Simulation summary

At the r2SCAN+rVV10 level, C8H9NO6 (Pc) shows a volume of 8.9 Å3/atom. Measurements on C8H9NO6 (Pc) find a volume of 10.14 Å³/atom (298 K, diffraction). At the r2SCAN+U level, K2Ni2(SO4)3 (P213) shows a bulk modulus divided by modulus of rigidity of 1.66, a compressional wave velocity of 6.00 km/s, a transverse acoustic velocity of 3.46 km/s, a Debye velocity of 3.85 km/s, a T_Debye of 492 K and a minimum phonon thermal conductivity of 1.3 W m⁻¹ K⁻¹. According to r²SCAN, 12R-Ba4ZrRu3O12 has a net magnetic moment μ of 0.00 μB per atom. At the r²SCAN level, ScHf4In5 (P4/mmm) shows a volume of 21.5 Å3/atom.